Computed values

1. orthorhombic In₁₂V₃TcO₂₈ in Imm2: r2SCAN meta-GGA largest atomic magnetic moment 0.82 Bohr magnetons, saturation magnetization 0.00 T, E(lowest non-FM order) − E(FM) -7 meV per magnetic atom
2. LaSnO in P4/nmm: r2SCAN meta-GGA average volume per atom 23.4 Å^3/atom
3. tetragonal CoRu₂B₂ in P4/mbm: r2SCAN meta-GGA largest atomic magnetic moment 1.19 Bohr magnetons, saturation magnetization 0.00 T, absolute DOS spin polarization at EF 0.00 %, E(lowest non-FM order) − E(FM) -34 meV per magnetic atom
4. orthorhombic Pt₅Ge in Cmmm: r2SCAN meta-GGA enthalpy of formation -0.12 eV atom⁻¹
5. monoclinic LiBaLuS₃ in C2/m, (201̄) slab: r2SCAN meta-GGA surface energy per unit area 0.63 J m⁻²
6. tetragonal CaIr₂GaGe in I4mm: r2SCAN meta-GGA enthalpy of formation -0.71 eV atom⁻¹
7. monoclinic ZrTi₅N₆ in C2/m, (131) slab: the study of adsorption in HSE06 (starting from r2SCAN's structures) DFT-HSE06 adsorption energy of atomic hydrogen -0.15 eV, DFT-HSE06 adsorption energy of atomic chlorine -2.23 eV, HSE06 adsorption energy difference ΔE_H* − ΔE_Cl* 2.07 eV
8. cubic Zr₆Cu₇Zn₁₆ in Fm3̄m, (100) slab: r2SCAN meta-GGA WF 3.95 eV
9. trigonal Ca₇ScTa₃₂O₈₈ in P312: r2SCAN meta-GGA (remark: the magnetic order is undecided) largest atomic magnetic moment 0.02 Bohr magnetons, saturation magnetization 0.01 T, absolute DOS spin polarization at EF 33 %
10. cubic Pb₂Lu₂O₇ in Fd3̄m: HSE06 hybrid DFT calculated band gap Eg 2.22 eV
11. cubic Nd₃Au₃Bi₄ in I4̄3d, (100) slab: r2SCAN+rVV10 surface energy per unit area 1.10 J m⁻²
12. Li2MgHg in F-43m: r2SCAN meta-GGA average volume per atom 18.2 Å^3/atom
13. monoclinic Ag₂HgSiSe₃S in Cm: HSE06 hybrid DFT calculated smallest direct band-gap energy Eg,dir 1.20 eV
14. MnB in Cmcm: r2SCAN meta-GGA average volume per atom 8.3 Å^3/atom [experimental value: MnB (Pnma): volume 8.59 Å³/atom (300 K, diffraction)]
15. tetragonal BaMg₁₂ in I4/mmm: r2SCAN+rVV10 bulk modulus K 35 GPa
16. trigonal TaTeS in P3̄m1, (0001) slab: r2SCAN+D4 surface energy per unit area 0.14 J m⁻²
17. 1T-hafnium(IV) telluride: r2SCAN+rVV10 mass density 7.78 g/cc, E_compound − E_competing phases -125 meV per atom, cohesive energy 4.88 eV atom⁻¹, electronic density of states at the Fermi level N(EF) 0.12 per eV per atom
18. triclinic Ni₁₃Pd₂ in P1̄, double counting: fixed, kelvin: 600: r2SCAN+DMFT at 600 K with a fixed double counting, paramagnetic Eg (DMFT, paramagnetic) 0.0 eV, maximum persistent local moment μ_loc (one Cartesian component, paramagnetic DMFT) 0.34 Bohr magnetons, max. local √⟨m_z²⟩ (DMFT) 1.03 Bohr magnetons
19. tetragonal calcium molybdenum oxide in I4₁/amd: r2SCAN meta-GGA rigidity modulus 29 GPa, Young's modulus E 79 GPa [experimental value: CaMoO4 (I41/a): Young's modulus 103 GPa; CaMoO4 (tetragonal, I41/a): shear modulus 40 GPa (single crystal, 298 K, Hill average of single-crystal constants, adiabatic, ultrasonic pulse)]
20. orthorhombic La₂Ag₃ in Cmcm: r2SCAN meta-GGA average volume per atom 26.4 Å^3/atom
21. rhombohedral HgGa₄Sb₄Te in R3m, (112̄0) slab: r2SCAN meta-GGA surface energy per unit area 0.45 J m⁻²
22. rhombohedral Sc₃N₂ in R3̄m: r2SCAN meta-GGA rigidity modulus 59 GPa, Young's modulus E 152 GPa
23. orthorhombic tungsten digermanide in Pnma: revTPSS magnetic moment per atom 0.00 Bohr magnetons per atom
24. orthorhombic KSi₃As₃ in Pbam, (010) slab: the study of adsorption in HSE06 (starting from r2SCAN's structures) energy of adsorption of CO from the Heyd–Scuseria–Ernzerhof (HSE06) functional -0.16 eV